Simulation summary

Crystal  Space group  System  observed  Theory  Average volume per atom [Å³ per atom]
alpha-tin(II) oxide  -  -1% uniaxial deformation along [110]  unstrained SnO (P4/nmm): volume 17.48 Å³/atom (diffraction)  HSE06+D3(BJ)  16.4
Na2InNbO4  I-42m  -  -  r2SCAN+D3(BJ)  16.0
theta-tantalum(III) nitride  -  biaxial ε∥ = +1.5%, (10-10) plane  unstrained TaN (P-6m2): volume 10.78 Å³/atom (diffraction)  DFT-r2SCAN  11.0
Hg2BeSeTe2  Imm2  at 3 GPa  -  DFT-PBEsol  26.5